{"compound": "Cd2AsBr", "space_group": "P3m1, trigonal", "system": "-0.5% biaxial strain parallel to (0001)", "method": "PBEsol", "energy difference ΔE with respect to the unstrained lattice [meV per atom]": 0.567, "average in-plane stress (σxx + σyy)/2 (tensile > 0) [GPa]": -0.464}
{"compound": "Ba2SrTi3O9", "space_group": "P4/mmm, tetragonal", "method": "PBE", "lattice parameter a [Å]": 3.992, "lattice constant c [Å]": 11.97, "calculated density [g/cm3]": 5.654, "mean nearest-neighbor separation [Å]": 2.151, "shortest O nearest-neighbour distance [Å]": 1.945, "longest O–neighbour distance in the first coordination sphere [Å]": 2.025}
{"compound": "CdZnTe2", "space_group": "P3m1", "method": "LDA", "remark": "without LO-TO splitting", "top zone-centre optical mode [cm-1]": 186}
{"compound": "TaNbP2", "space_group": "Imm2, orthorhombic", "method": "PBE", "formation energy per atom [eV/atom]": -1.0}
{"compound": "Fe2Co4InSi", "space_group": "R-3m", "system": "+3% biaxial strain in the (0001) plane, other dimensions held", "method": "PBE", "mean nearest-neighbor separation [Å]": 2.405, "shortest Fe nearest-neighbour distance [Å]": 2.390, "longest Fe–neighbour distance in the first coordination sphere [Å]": 2.979}
{"compound": "Si2CGe", "space_group": "Cm, monoclinic", "method": "r2SCAN+D3(BJ)", "N(E) within ~0.2 eV of EF [states/eV per atom]": 0.106}
{"compound": "YIn2Cu3O6", "space_group": "C2/m, monoclinic", "method": "r2SCAN", "remark": "doubtful: it includes the strain energy of another functional's geometry", "formation energy per atom [eV/atom]": -1.8}
{"compound": "beta1-K2ThF6", "method": "LAK", "cell volume per atom [Å3/atom]": 16}
{"compound": "BaSi", "space_group": "Cmcm, orthorhombic", "system": "+1.5% biaxial strain parallel to (001)", "method": "PBEsol", "lattice parameter a [Å]": 5.055, "unit-cell parameter b [Å]": 12.14, "lattice constant c [Å]": 4.064, "calculated density [g/cm3]": 4.405, "mean nearest-neighbor separation [Å]": 2.930, "shortest Ba nearest-neighbour distance [Å]": 3.392, "expt.": "BaSi (Cmcm): a = 5.028, b = 11.929, c = 4.131 Å (diffraction, on the paper's own axes); unstrained BaSi (Cmcm): density 4.433 g/cm³ (X-ray)"}
{"compound": "Zr2WMoN4", "space_group": "Cm", "system": "+1% biaxial strain in the (001) plane", "method": "LAK", "N(E) within ~0.2 eV of EF [states/eV per atom]": 0.273}
{"compound": "Nb3CN2", "space_group": "C2/m, monoclinic", "system": "-0.75% biaxial strain parallel to (001)", "method": "PBE", "calculated band-gap energy [eV]": 0.0}
{"compound": "B2AsSb", "space_group": "R3m", "system": "on the lattice of B2PSb", "method": "PBEsol", "direction-averaged hole mass mh (harmonic mean) [mₑ]": 0.230}